Calculated properties

In the lab, MgNi3C (Pm-3m) shows a = 3.811 Å (cubic antiperovskite). r2SCAN0 predicts that MgNi3C (Pm-3m) has a lattice parameter a of 3.753 Å. In the lab, YB4 (P4/mbm) shows a = 7.09, c = 4.01 Å (tetragonal D1e). rev-vdW-DF2 gives yttrium boride (YB₄) (P4/mbm) a lattice parameter a of 7.087 Å and a c-axis length of 4.011 Å. In experiments on LiAlSi2O6 (C2/c), a = 9.474, b = 8.39, c = 5.219 Å (powder, 295 K, X-ray diffraction, on the paper's own axes). B3LYP predicts that LiAlSi2O6 (C2/c) has a lattice parameter a of 9.596 Å, a lattice constant b of 8.445 Å, a c-axis length of 5.252 Å and an interaxial angle β of 110.89 deg. Measurements on AlCuSe2 (I-42d) find a = 5.607 Å. OFR2 predicts that chalcopyrite AlCuSe₂ has a lattice parameter a of 5.556 Å and a c-axis length of 11.000 Å.